DFT results

LiSn2 (P4/mmm)
functional: r²SCAN
atomic volume: 23.2 A^3/atom

MoPd3Cu2H (P4/mmm)
functional: r²SCAN
atomic volume: 12.2 A^3/atom

KC2N2 (Immm)
functional: HSE06+D3
atomic volume: 13.9 A^3/atom

AgNbS2 (R-3m)
functional: r²SCAN+rVV10
atomic volume: 18.1 A^3/atom

Cd2GaTe2I3 (P3m1)
functional: r²SCAN
atomic volume: 35.6 A^3/atom

orthorhombic beryllium silicon nitride (Pna21)
functional: r²SCAN
atomic volume: 8.3 A^3/atom
measured: volume = 8.36 Å³/atom (diffraction)

YbMgCu4 (F-43m)
functional: r²SCAN
atomic volume: 15.2 A^3/atom

PdZn2Al (F-43m)
functional: GGA-PBEsol
atomic volume: 14.0 A^3/atom

ordered Hf0.25Zr0.5Ti0.25 (P-6m2)
functional: r²SCAN
atomic volume: 21.7 A^3/atom

MgPdAs (Pnma)
functional: r²SCAN
atomic volume: 17.2 A^3/atom

MgZr2CN2 (P-3m1)
functional: r²SCAN
atomic volume: 12.1 A^3/atom

La3TlC (Pm-3m)
functional: r²SCANh
atomic volume: 29.0 A^3/atom

RuIrBe2 (Fm-3m)
functional: GGA-PBE
atomic volume: 10.9 A^3/atom

zinc-blende MnSe (F-43m)
functional: r²SCAN+rVV10
atomic volume: 24.5 A^3/atom
measured: volume = 24.64 Å³/atom (diffraction)

Heusler LiNi2Ge (Fm-3m)
functional: r²SCAN
atomic volume: 11.1 A^3/atom

La3Cr2N6 (I4/mmm)
functional: r²SCAN
atomic volume: 13.5 A^3/atom

ScTa2NSe5 (P-1)
functional: r²SCAN+rVV10
atomic volume: 22.6 A^3/atom

LaThSi2 (Cmcm)
functional: r²SCAN
atomic volume: 25.1 A^3/atom

K2Sb3 (Fmmm)
functional: r²SCAN+rVV10
atomic volume: 37.6 A^3/atom

Rb2Br3ClF2 (P4/nmm)
functional: r²SCAN
atomic volume: 29.0 A^3/atom

ScTiN (R-3m)
functional: r²SCAN
atomic volume: 14.0 A^3/atom

InSbSi2Te6 (R3)
functional: r²SCAN+rVV10
atomic volume: 31.7 A^3/atom

tetragonal YOCl (P4/nmm)
functional: r²SCAN
atomic volume: 16.9 A^3/atom
measured: volume = 16.75 Å³/atom (diffraction)

nadorite (PbSbO2Cl)
functional: r²SCAN
atomic volume: 19.0 A^3/atom
measured: volume = 18.69 Å³/atom (diffraction)

AcPt3 (Pm-3m)
functional: GGA-PBEsol
atomic volume: 19.2 A^3/atom

potassium trichlorostannate (KSnCl3) (P-31m)
functional: r²SCAN+rVV10
atomic volume: 34.3 A^3/atom

CaPdC3 (P6/mmm)
functional: r²SCAN
atomic volume: 13.7 A^3/atom

Rb2CaNiH6 (Fm-3m)
functional: r²SCAN
atomic volume: 13.9 A^3/atom

Y2IrH2 (I4/mmm)
functional: GGA-PBEsol
atomic volume: 14.5 A^3/atom

Zr3Ir2PtAl3 (P-62m)
functional: GGA-PBEsol
atomic volume: 17.1 A^3/atom

YBiOS2 (P4/nmm)
functional: r²SCAN+rVV10
atomic volume: 21.2 A^3/atom

Mo2BTeSe4 (P-3m1)
functional: r²SCAN+D4
atomic volume: 20.9 A^3/atom